First-principles data

Formula  Space group  System  experimental value  Method  Result
magnesium telluride MgTe₂  Pbca, orthorhombic  -  MgTe2 (Pa-3): volume 28.89 Å³/atom (diffraction)  r2SCAN+rVV10  volume 29.6 Å³/atom
Pd6Ge2Te  P-62m  -  -  r2SCAN+rVV10  volume 15.8 Å³/atom
Ni5Pd2  Ibam  -  -  DFT-r2SCAN  net magnetic moment 0.65 μB/atom
intermetallic ThNiCu₂  R3̄m, rhombohedral  (112̄0) surface, ISPIN = 1  -  DFT-r2SCAN  surface energy 1.51 J/m2